Computed values

Compound	Space group	Case	Functional	Volume [Å³/atom]	lab value
chalcopyrite AgTlTe2	-	-	PET-MAD-S 1.6 (machine-learned potential)	35	AgTlTe2 (I-4m2): volume 29.23 Å³/atom (diffraction)
triclinic Ba8Cu3Au3Zn2	P1	-	GGA-PBEsol	32	-
monoclinic MoV3S6Se2	C2/m	-	PET-MAD-S 1.6 (machine-learned potential)	18	-
monoclinic ordered In0.5Ga0.5BAs2	Cm	under 10 GPa pressure	r2SCAN-L	17	-
monoclinic Y4SnSbS2	P2/m	-	r2SCAN+SOC	26	-
trigonal Nb2Ir3Ru3	P-3m1	-	HSE12s+SOC	14	-
HgMoF6	R-3m	-	vdW-DF2	19	-
tetragonal AIS	-	biaxial ε_∥ = +0.75%, (001) plane	r²SCAN	25	unstrained AgInS2 (I-42d): volume 24.16 Å³/atom (diffraction)